Computed values

crystal  symmetry  system  theory  remark  result  expt.
GaCd2AgS4  #31  -  DFT (PBE)  -  E_form -0.59 eV/atom  -
CaV2O6 (calcium metavanadate)  #12  -  B3LYP  it relaxed far from the starting structure  electronic contribution to the dielectric constant 3.31  -
Ni5Pr  #191  -  optB88-vdW  4f moments left out  spin magnetic moment μS on the nickel atom 0.35 μ_B  -
L12 Au3Pd  -  -  hybrid DFT (HSE06)  -  volume 16.8 Å3/atom  -
pyrite-type nickel disulphide  -  -  AM05  -  length of lattice vector a 5.520 Å  a = 5.689 Å (pyrite, single crystal, powder x-ray diffraction)
CdDyCsSe3  #63  -  SCAN  -  length of lattice vector a 4.251 Å; b-axis length 16.063 Å; lattice parameter c 11.087 Å  a = 4.242, b = 15.827, c = 11.083 Å (153 K, diffraction, on the paper's own axes)
hexagonal WC  P-6m2  -  HSE06+D3  -  volume 10.1 Å3/atom  volume 10.38 Å³/atom (diffraction)
TlAsS2  #14  -  vdW-DF-cx  -  volume 25.1 Å3/atom  volume 25.65 Å³/atom (diffraction)
Cs2KMnF6  Fm-3m  -  BLYP  -  magnetic moment per atom 0.40 μ_B/atom  -
rock-salt NaCl  -  -  hybrid DFT (HSE06)  -  volume 22.6 Å3/atom  volume 21.99 Å³/atom (293 K, diffraction)
La2O2(SO4) (lanthanum oxysulphate)  #15  -  vdW-DF2  -  volume 14.7 Å3/atom  -
rutile-type osmium(IV) oxide  -  -  vdW-DF2  -  length of lattice vector a 4.599 Å; lattice parameter c 3.285 Å  a = 4.519, c = 3.196 Å (rutile type)
clausthalite (lead monoselenide)  -  -  r2SCANh  -  elastic constant C33 131 GPa; elastic constant C44 18.9 GPa; elastic constant C66 18.9 GPa  C44 15.9 GPa (rock salt, 298 K)
full-Heusler MnRh2Ge  -  -  r2SCAN0  -  volume 13.6 Å3/atom  -
cubic strontium difluoride  #225  using the r²SCAN-relaxed structure  QSGW with the vertex  -  calculated Eg 12.28 eV  -
L12 Pt3Er  -  -  optB88-vdW  -  volume 17.2 Å3/atom  volume 16.63 Å³/atom (diffraction)
lacunar spinel V4GaS8  #216  -  r2SCAN0  -  volume 18.7 Å3/atom  volume 17.34 Å³/atom (diffraction)
Ir3La  #166  -  DFT (r2SCAN)  -  length of lattice vector a 5.384 Å; lattice parameter c 26.566 Å  a = 5.32, c = 26.34 Å (rhombohedral PuNi3 type, hexagonal setting, diffraction)
Th3P4-type La3Te4  -  -  BEEF-vdW  -  longitudinal sound speed cl 3.39 km s⁻¹; transverse sound speed cT 1.81 km s⁻¹; θD 187 K  Debye temperature 205 K (calorimetric, low-temperature heat capacity)
hcp technetium  -  -  SCAN  -  longitudinal sound speed cl 6.62 km s⁻¹; transverse sound speed cT 3.37 km s⁻¹; θD 463 K  longitudinal speed of sound 6220 m/s (hcp, polycrystal, 298 K), transverse speed of sound 3270 m/s, or 3.27 km/s (hcp, polycrystal, 298 K), Debye temperature 454 K (compiled low-temperature limit)
spinel cadmium thiochromite  -  -  vdW-DF3-opt2  -  volume 19.1 Å3/atom  volume 19.05 Å³/atom (diffraction)
alpha-dibismuth trimolybdenum dodecaoxide  -  -  HSEsol  -  calculated smallest valence-to-conduction band separation at the same k-point 3.74 eV  band gap 2.88 eV
chalcopyrite cadmium silicon diphosphide  -  using the r²SCAN-relaxed structure  r2SCAN with independent particles and HSE06's gap, where absorption reaches 1 per μm  -  calculated optical gap E_opt 2.69 eV  band gap 2.2 eV
Cr5Si3  I4/mcm  -  BLYP  -  length of lattice vector a 9.175 Å; lattice parameter c 4.648 Å  a = 9.17, c = 4.636 Å (tetragonal, X-ray diffraction)